Crystal  Space group  System  Functional  Volume [Å³/atom]  expt.
Ag2AlBSe4  I-4  -  DFT (PBEsol)  21.3  -
Ti5Co  P4/mmm  -  AM05  15.2  -
CaPt2Ge2  I4/mmm  -  DFT-LDA  18.2  -
4H-SiC  -  +3% biaxial strain in the (10-10) plane  PET-OMAD-S (machine-learned potential)  10.9  unstrained SiC (R3m): volume 10.36 Å³/atom (diffraction)
B3GaSb4  P3m1  -  DFT (PBEsol)  20.1  -
PtSeTe  P-3m1  -1.5% uniaxial strain along [1-100]  r2SCAN+D3(BJ)  22.4  -
K4Pb2BiSb3  Cm  -  r2SCAN meta-GGA  42.5  -
Y5Ga  P4/mmm  -  vdW-DF3-opt1  28.0  -